First-principles data

Task: estimate the PBE+U result for Li₂MnNb₂O₇ (I4/mmm).
Answer: net spin moment 0.00 μB per atom

Task: estimate the GGA-PBEsol result for Ge₂TiZr (Pmma) ((001) plane strained biaxially by -1%).
Answer: unit-cell edge length a 7.513 Å, unit-cell edge length b 3.783 Å, cell length c 4.787 Å, ρ 6.941 g cm⁻³, mean distance to the closest neighbouring atom 2.669 Å and shortest Ti nearest-neighbour distance 2.668 Å

Q: What does GGA-PBE give for Ga2Al3Sb4As (R3m)?
A: The mean atomic volume is 28.8 Å³ per atom.

Q: What does HSE06@PBE give for Al₈AsP₃Sb₄ (R3m) (under uniaxial strain of +3% in the [11-20] direction, other dimensions fixed)?
A: The computed band gap is 0.82 eV.

When CuGaSe2 (I-42d) is measured, the volume is 21.76 Å³/atom (293 K, diffraction).
Q: What does GGA-PBE give for chalcopyrite CuGaSe₂?
A: The mean atomic volume is 23.4 Å³ per atom.

Q: What does HSE06@PBE give for Al₂CdSe₂Te₂ (C2) (ordered C2 structure with 67% unlike-atom pairs)?
A: The computed band gap is 2.34 eV.

Q: What does PBEsol+D3 give for CdSeTeZn (Pm) ((001) in-plane biaxial strain of +2%, no out-of-plane cell relaxation)?
A: The effective mass of electrons is 0.06 m_0.

Task: estimate the MACE-MPA-0 (machine-learned potential) result for Mg₂S₃SeZn₂ (P3m1) ((10-10) plane strained biaxially by +2.4%).
Answer: mean atomic volume 23.3 Å³ per atom

Experiment gives unstrained SZn (8-layer polytype, P63mc) a volume of 19.71 Å³/atom (diffraction).
Task: estimate the GGA-PBE result for 8H-SZn (P6₃mc) (uniaxially strained by -1.5% along [0001]).
Answer: mean atomic volume 20.0 Å³ per atom

Task: estimate the vdW-DF-C09 result for GaGe₂SbSe₅ (P3m1).
Answer: mean atomic volume 23.6 Å³ per atom

Experimentally, PtSi (Pnma) has a density of 12.4 g/cm³ (orthorhombic, 298 K) and a = 5.577, b = 3.587, c = 5.916 Å (diffraction, on the paper's own axes).
Q: What does GGA-PBEsol give for orthorhombic PtSi (Pnma)?
A: The ρ is 12.44 g cm⁻³, the mean distance to the closest neighbouring atom is 2.421 Å, the unit-cell edge length a is 5.585 Å, the unit-cell edge length b is 3.607 Å, the cell length c is 5.913 Å and the mean bond length between the Pt site and its 10 nearest neighbours is 2.666 Å.

Task: estimate the r²SCAN result for Ba₃O₉Ti₂Zr (Pmm2).
Answer: effective mass of electrons 0.82 m_0

Task: estimate the MACE-MPA-0+D3(BJ) (machine-learned potential) result for MoS₂Te₂W (P-6m2) ((0001) in-plane biaxial strain of +1.5%, no out-of-plane cell relaxation) (remark: without LO-TO splitting).
Answer: highest-frequency Γ mode without LO–TO splitting 398 1/cm

Q: What does HSE06@PBE give for PbGeSSe (Pmc21) (-1% biaxial strain in the (010) plane) (remark: doubtful)?
A: The computed band gap is 1.20 eV.

Q: What does PBE0 give for Al₂Mg₃N₄ (C2/c) (uniaxially strained by +3% along [001])?
A: The computed band gap is 4.46 eV.

Task: estimate the GGA-PBE result for Ba₂O₆SnTi (Fm-3m) (at a pressure of 8 GPa).
Answer: lowest Γ-point phonon frequency excluding acoustic modes (imaginary reported as negative) 130.3 1/cm